Calculated properties

Na4U3RuN8 (R-3m) was studied in r2SCAN shifted to the HSE06 gap, where its static refractive index n(0) equals 2.98, its high-frequency relative permittivity equals 8.87, its n at 589 nm equals 3.46, its double refraction at long wavelengths equals 0.958, its Δn(589 nm) equals 1.401 and its photon energy at which the direct absorption coefficient reaches 1 μm⁻¹ equals 1.47 eV. C7H6BNO2 (Fdd2) was studied in r2SCAN+rVV10 shifted to the HSE06 gap, where its static refractive index n(0) equals 1.82, its high-frequency relative permittivity equals 3.32, its n at 589 nm equals 1.88, its double refraction at long wavelengths equals 0.337, its Δn(589 nm) equals 0.400 and its V-number equals 18. Within r2SCAN shifted to the HSE06 gap, N2 O1 Zr2 (P1) is found to have a static refractive index n(0) of 2.56, a high-frequency relative permittivity of 6.54, a n at 589 nm of 2.68, a double refraction at long wavelengths of 0.020, a Δn(589 nm) of 0.024 and a V-number of 16. Cs2LiLaF6 (Fm-3m) was studied in r2SCAN shifted to the HSE06 gap, where its static refractive index n(0) equals 1.52, its high-frequency relative permittivity equals 2.31, its n at 589 nm equals 1.53, its V-number equals 93, its photon energy at which the direct absorption coefficient reaches 1 μm⁻¹ equals 9.62 eV and its theoretical excess of the optical onset over the energy gap equals 0.43 eV. Br8 In2 Np1 Sr1 (P2/m) was studied in r2SCAN+rVV10 shifted to the HSE06 gap, where its static refractive index n(0) equals 2.12, its high-frequency relative permittivity equals 4.50, its n at 589 nm equals 1.82, its double refraction at long wavelengths equals 0.233, its Δn(589 nm) equals 0.287 and its photon energy at which the direct absorption coefficient reaches 1 μm⁻¹ equals 1.35 eV. Within r2SCAN shifted to the HSE06 gap, PuSb4O12 (Im-3) is found to have a static refractive index n(0) of 2.00, a high-frequency relative permittivity of 4.00, a n at 589 nm of 2.05, a V-number of 25, a photon energy at which the direct absorption coefficient reaches 1 μm⁻¹ of 3.78 eV and a theoretical excess of the optical onset over the energy gap of 0.37 eV. Within r2SCAN shifted to the HSE06 gap, Br2 Cu1 Li1 (I4̄2d) is found to have a static refractive index n(0) of 1.84, a high-frequency relative permittivity of 3.38, a n at 589 nm of 1.88, a double refraction at long wavelengths of 0.011, a Δn(589 nm) of 0.014 and a V-number of 28. B1 Ba2 Cl1 N2 (R3̄m) was studied in r2SCAN shifted to the HSE06 gap, where its static refractive index n(0) equals 1.85, its high-frequency relative permittivity equals 3.43, its n at 589 nm equals 1.90, its double refraction at long wavelengths equals 0.076, its Δn(589 nm) equals 0.088 and its V-number equals 26. Within r2SCAN shifted to the HSE06 gap, Ba6 Np1 O8 (Fm3̄m) is found to have a static refractive index n(0) of 1.88, a high-frequency relative permittivity of 3.53, a n at 589 nm of 1.94, a photon energy at which the direct absorption coefficient reaches 1 μm⁻¹ of 2.63 eV, a theoretical excess of the optical onset over the energy gap of 0.09 eV and a photon energy at which the direct absorption coefficient reaches 10 μm⁻¹ of 5.24 eV. PoCl6F2 (P-1) was studied in r2SCAN+rVV10 shifted to the HSE06 gap, where its static refractive index n(0) equals 2.06, its high-frequency relative permittivity equals 4.26, its n at 589 nm equals 2.22, its double refraction at long wavelengths equals 0.635, its Δn(589 nm) equals 0.823 and its photon energy at which the direct absorption coefficient reaches 1 μm⁻¹ equals 2.04 eV. Fr5 Np1 O6 (C2/m) was studied in r2SCAN+rVV10 shifted to the HSE06 gap, where its static refractive index n(0) equals 1.92, its high-frequency relative permittivity equals 3.68, its n at 589 nm equals 1.96, its double refraction at long wavelengths equals 0.026, its Δn(589 nm) equals 0.029 and its V-number equals 28. Within r2SCAN+rVV10 shifted to the HSE06 gap, delta-RbPbI₃ is found to have a static refractive index n(0) of 2.21, a high-frequency relative permittivity of 4.90, a n at 589 nm of 2.36, a double refraction at long wavelengths of 0.067, a Δn(589 nm) of 0.085 and a V-number of 11. In the lab, RbPbI3 (Pnma) shows an electronic permittivity of 4.82 (film, refractive index from interference). K1 Rb1 S3 Si1 (C2/m) was studied in r2SCAN+rVV10 shifted to the HSE06 gap, where its static refractive index n(0) equals 1.90, its high-frequency relative permittivity equals 3.63, its n at 589 nm equals 1.96, its double refraction at long wavelengths equals 0.088, its Δn(589 nm) equals 0.102 and its V-number equals 25. K4 P2 S8 Sr1 (Ibam) was studied in r2SCAN+rVV10 shifted to the HSE06 gap, where its static refractive index n(0) equals 2.01, its high-frequency relative permittivity equals 4.05, its n at 589 nm equals 2.08, its double refraction at long wavelengths equals 0.043, its Δn(589 nm) equals 0.055 and its V-number equals 22. Within r2SCAN+rVV10 shifted to the HSE06 gap, Ce1 Np1 Rb2 S6 (Fm3̄m) is found to have a static refractive index n(0) of 3.36, a high-frequency relative permittivity of 11.3, a n at 589 nm of 2.24, a photon energy at which the direct absorption coefficient reaches 1 μm⁻¹ of 0.82 eV, a theoretical excess of the optical onset over the energy gap of 0.02 eV and a photon energy at which the direct absorption coefficient reaches 10 μm⁻¹ of 0.91 eV. Within r2SCAN+U shifted to the HSE06 gap, TlHgCrF6 (P312) is found to have a static refractive index n(0) of 1.64, a high-frequency relative permittivity of 2.68, a n at 589 nm of 1.66, a double refraction at long wavelengths of 0.041, a Δn(589 nm) of 0.046 and a V-number of 31.